First-principles data

BaHBrCl (space group Pm), +0.5% biaxial strain in the (001) plane / r2SCAN+D4 (remark: without LO-TO splitting) / highest Γ-point phonon frequency: 4355 cm-1
TlCu2InCl6 (space group R-3, rhombohedral), 1 GPa / HSE (remark: without LO-TO splitting) / highest Γ-point phonon frequency: 290 cm-1
CuAl2-type Ta2Ni (space group I4/mcm), +2% biaxial strain in the (100) plane, other dimensions held / r²SCAN (remark: without LO-TO splitting) / highest Γ-point phonon frequency: 315 cm-1
ScAlN2 (space group P-4m2), at 6 GPa / GGA-PBEsol (remark: without LO-TO splitting) / highest Γ-point phonon frequency: 680 cm-1
Hf2ZrTi3N6 (space group C2/m, monoclinic) / r²SCAN (remark: without LO-TO splitting) / highest Γ-point phonon frequency: 551 cm-1
Li2CrOF5 (space group Cm, monoclinic), lattice fixed to that of Li2MoOF5 / r²SCAN (remark: without LO-TO splitting) / highest Γ-point phonon frequency: 993 cm-1
HfTeF2 (space group R3m, rhombohedral) / PET-MAD-S 1.6 (machine-learned potential) (remark: without LO-TO splitting) / highest Γ-point phonon frequency: 481 cm-1
Ni3SnN (space group Pm-3m, cubic) / GGA-PBEsol (remark: without LO-TO splitting) / highest Γ-point phonon frequency: 507 cm-1
HfSn2 (space group Cmcm), -2.25% biaxial strain in the (001) plane, other dimensions held / r²SCAN (remark: without LO-TO splitting) / highest Γ-point phonon frequency: 192 cm-1
Cu3Au-type MnPt3 / r²SCAN (remark: without LO-TO splitting) / highest Γ-point phonon frequency: 208 cm-1
CuAgCdGeS2Te2 (space group C2, monoclinic), lattice fixed to that of CuAgCdSiS2Te2 / GGA-PBEsol (remark: without LO-TO splitting) / highest Γ-point phonon frequency: 326 cm-1
L12 CrNi3 (space group Pm-3m), -1% uniaxial strain along [001] / r²SCAN (remark: without LO-TO splitting) / highest Γ-point phonon frequency: 293 cm-1
BaSrPtCl (space group P21/m, monoclinic) / r²SCAN (remark: without LO-TO splitting) / highest Γ-point phonon frequency: 138 cm-1
Nb5Ni (space group Cmmm, orthorhombic), 10 GPa / r²SCAN (remark: without LO-TO splitting) / highest Γ-point phonon frequency: 271 cm-1
SrFe2F6 (space group P-31m) / PET-OMat-S (machine-learned potential) (remark: doubtful: it relaxed to a cell whose proportions differ from the given one's by over 8%; without LO-TO splitting) / highest Γ-point phonon frequency: 408 cm-1
BaTiNb2O8 (space group P-3m1, trigonal) / r²SCAN (remark: without LO-TO splitting) / highest Γ-point phonon frequency: 961 cm-1
LN-type ZnTiO3 / r²SCAN (remark: without LO-TO splitting) / highest Γ-point phonon frequency: 783 cm-1
FeP2 (space group I4/mcm, tetragonal) / r²SCAN (remark: without LO-TO splitting) / highest Γ-point phonon frequency: 403 cm-1
Au4SbPBi2 (space group I-4, tetragonal) / GGA-PBEsol (remark: without LO-TO splitting) / highest Γ-point phonon frequency: 420 cm-1
Mg2ZnHg3Se3Te3 (space group Cm, monoclinic) / r²SCAN (remark: without LO-TO splitting) / highest Γ-point phonon frequency: 237 cm-1
Ca3Ag2Zn2P4 (space group P-3m1) / r²SCAN (remark: without LO-TO splitting) / highest Γ-point phonon frequency: 303 cm-1
D03 Ta3W (space group Fm-3m, cubic) / r²SCAN (remark: without LO-TO splitting) / highest Γ-point phonon frequency: 182 cm-1
Y2Ga (space group I4/mmm, tetragonal) / optPBE-vdW (remark: without LO-TO splitting) / highest Γ-point phonon frequency: 145 cm-1
SiSe2 (space group Ibam, orthorhombic), 4 GPa / r2SCAN+D3(BJ) (remark: without LO-TO splitting) / highest Γ-point phonon frequency: 518 cm-1 [lab value: SiSe2 (bulk chain structure of edge-sharing tetrahedra, Ibam) at ambient pressure: highest zone-centre phonon = 515 cm⁻¹ (Raman)]
CsMg4As3 (space group P4/mmm) / GGA-PBEsol (remark: without LO-TO splitting) / highest Γ-point phonon frequency: 308 cm-1
Ti2Hf5C7 (space group R3m, rhombohedral) / PET-OMat-S+D3(BJ) (machine-learned potential) (remark: without LO-TO splitting) / highest Γ-point phonon frequency: 728 cm-1
NaLi2AlF6 (space group R-3) / GGA-PBEsol (remark: without LO-TO splitting) / highest Γ-point phonon frequency: 587 cm-1
ZrRu2Sn (space group Fm-3m, cubic), under biaxial strain of -1% in the (001) plane / rev-vdW-DF2 (remark: without LO-TO splitting) / highest Γ-point phonon frequency: 210 cm-1
LiCu3 (space group Pm-3m, cubic), [110]–[001] shear strain: +2.4% / HSE (remark: without LO-TO splitting) / highest Γ-point phonon frequency: 403 cm-1
Ga3AlSb4 (space group Amm2, orthorhombic), under uniaxial strain of +2.4% in the [001] direction, other dimensions fixed / LDA (remark: without LO-TO splitting) / highest Γ-point phonon frequency: 319 cm-1
HfAl2 (space group P6/mmm, hexagonal) / BLYP (remark: without LO-TO splitting) / highest Γ-point phonon frequency: 370 cm-1
NbAu4 (space group I4/m), -1.6% uniaxial strain along [001] / GGA-PBEsol (remark: without LO-TO splitting) / highest Γ-point phonon frequency: 167 cm-1